Computed values

* cubic AlF₆Sr (No. 225), +3.6% biaxial strain in the (001) plane, other dimensions held: HSE06 (remark: without LO-TO splitting) highest optical phonon frequency at Γ 568 1/cm
* ZnWO4 (P2/c), +1% uniaxial strain along [010]: HSE06 (remark: without LO-TO splitting) highest optical phonon frequency at Γ 926 1/cm [measured: unstrained ZnWO4 (wolframite, monoclinic, P2/c): highest zone-centre phonon = 908 cm⁻¹ (powder, 300 K, Raman scattering)]
* Ti2W2CN (I-4m2): r2SCAN ρ_0λ along c 23.64 10⁻¹⁶ Ω m²
* Heusler Co₂MnSb: HSE06 cell volume per atom 13.4 Å³ per atom
* monoclinic AuNaS₃ (No. 15): HSEsol cell volume per atom 23.6 Å³ per atom
* monoclinic Be₄KLi₂NaP₄ (No. 12): r2SCAN maximum zone-centre phonon frequency ω_max of the modelled cell 675.0 1/cm, mixing enthalpy with respect to P3̄m1 NaLiBe₂P₂ and P3̄m1 KLiBe₂P₂ 12.79 meV atom⁻¹
* rhombohedral CsH₂NaPt (No. 160): SevenNet-l3i5 (machine-learned potential) (remark: doubtful: it relaxed to a cell whose proportions differ from the given one's by over 8%) cell volume per atom 27.8 Å³ per atom
* orthorhombic ordered Sn₀.₅Ge₀.₅Se₂ (No. 65): r2SCAN density of states within about 0.2 eV of the Fermi energy 0.266 states/eV per atom
* orthorhombic GeNi₂Sc₂ (No. 71), +1% biaxial strain in the (010) plane: r2SCAN cell volume per atom 15.8 Å³ per atom
* rhombohedral Al₂In₅P₇ (No. 160): r2SCAN effective mass of electrons 0.12 m_0
* orthorhombic ordered Ge₀.₅Si₀.₅O₂ (No. 65), -2% biaxial strain in the (001) plane: HSE06 theoretical band gap 5.59 eV
* monoclinic Ta₂O₅ (tantalum(V) oxide) (No. 12): r2SCAN (remark: doubtful: a label or description may not fit the structure that was computed) cell volume per atom 17.5 Å³ per atom [measured: Ta2O5 (Pmmm): volume = 12.73 Å³/atom (diffraction)]
* monoclinic Ag₂CdSeSiTe₃ (No. 8): r²SCAN0+SOC theoretical band gap 1.86 eV
* hexagonal As₂AuBa₂Li (No. 187): r2SCAN a-axis length 4.590 Å, c 9.008 Å, mass density 6.350 g/cm³, mean NN distance 2.924 Å, shortest As nearest-neighbour distance 2.650 Å, maximum first-shell As–neighbour separation r_max 2.650 Å
* orthorhombic GeSe₂SiTh₂ (No. 71): HSE06 (remark: doubtful: the cell and its end members may not have kept one structure) mixing enthalpy with respect to I4/mmm ThSiSe and I4/mmm ThGeSe 2.366 meV atom⁻¹
* monoclinic GeS₂ (germanium(IV) sulfide) (No. 14): rVV10 maximum zone-centre phonon frequency ω_max of the modelled cell 398.3 1/cm